CuAu-I Ga0.5Al0.5As was studied in GFN1-xTB (tight binding), where its volume equals 22.8 Å³ per atom.
ordered AlP0.5As0.5 (R3m) (+1.5% biaxial strain in the (0001) plane) was studied in MACE-MPA-0 (machine-learned potential), where its volume equals 22.4 Å³ per atom.
Si5Ge3Sn2 (R3m) (-2.4% uniaxial strain along [0001]) was studied in DFT (PBEsol), where its volume equals 23.1 Å³ per atom.
Measurements on CdS (F-43m) at ambient pressure find a volume of 24.81 Å³/atom (diffraction). CdS (P63mc) (at 4.5 GPa) was studied in PET-MAD-S 1.6 (machine-learned potential), where its volume equals 23.8 Å³ per atom.
Al2InP2As (P3m1) was studied in SevenNet-l3i5 (machine-learned potential), where its volume equals 23.4 Å³ per atom.
Sc2S2Se (I-4m2) was studied in MACE-MPA-0 (machine-learned potential), where its volume equals 24.4 Å³ per atom.
When Al (Fm-3m) is measured, the volume is 16.60 Å³/atom (diffraction). Within LAK, α-Al is found to have a volume of 15.8 Å³ per atom.
AlY3N4 (Cm) was studied in MACE-MPA-0 (machine-learned potential), where its volume equals 16.0 Å³ per atom.